Computed values

MnO [Cmc2₁] | r²SCAN0 | volume: 13 Å³ per atom [measured: MnO (Fm-3m): volume 10.98 Å³/atom (diffraction)]